Benchmark for MgCu2-type AmFe2

Net moment
- calculated, DFT (r2SCAN): 0.733 μB/atom
- expt.: 1.043 μB (saturation moment per atom, polycrystal, 4.2 K, Faraday magnetization up to 80 kOe)
- expt.: 1.03 μB (saturation moment per atom, C15 Laves (MgCu2 type))
- expt.: 1.04 μB (saturation moment per atom, cubic Laves phase (MgCu2 type), magnetization)